{"compound": "AuNa3S2", "space_group": "R32", "method": "SG4", "theoretical minimum direct band gap [eV]": 2.341}
{"compound": "Co7Ge3Si", "space_group": "P-6m2", "method": "r2SCAN", "density of electronic states g(E) within roughly 0.4 eV on either side of the Fermi level [states/eV per atom]": 0.848, "spin polarisation near the Fermi level [%]": -44.90, "maximum site-projected spin moment [μ_B]": 1.753}
{"compound": "V4WC4O", "space_group": "R-3m", "method": "r2SCAN", "heat of formation [eV atom⁻¹]": -0.72}
{"compound": "Ag5BrF4", "space_group": "I4/m", "method": "HSE06", "theoretical band gap [eV]": 1.37}
{"compound": "TeZn", "space_group": "P6422", "system": "(10-10) biaxial strain, ε = -3%", "method": "AM05", "volume [Å3/atom]": 24.4, "experiment": "unstrained TeZn (F-43m): volume 28.22 Å³/atom (diffraction)"}
{"compound": "Mg8SeTe7", "space_group": "Pmm2", "method": "SCAN", "me* [m_e]": 0.22}
{"compound": "Ba2CdO6Ru", "space_group": "Fm-3m", "method": "PBEsol", "remark": "without LO-TO splitting", "highest phonon wavenumber at q = 0 (without LO–TO splitting) [1/cm]": 749}
{"compound": "Mn3Sn2", "space_group": "Pnma", "system": "(001) biaxial strain, ε = -2.25%", "method": "mTASK", "density of electronic states g(E) within roughly 0.4 eV on either side of the Fermi level [states/eV per atom]": 0.423, "spin polarisation near the Fermi level [%]": -45.91, "maximum site-projected spin moment [μ_B]": 3.658, "experiment": "unstrained Mn3Sn2 (Pnma): ordered moment 2.3 μB (powder, for Mn, neutron diffraction at low temperature)"}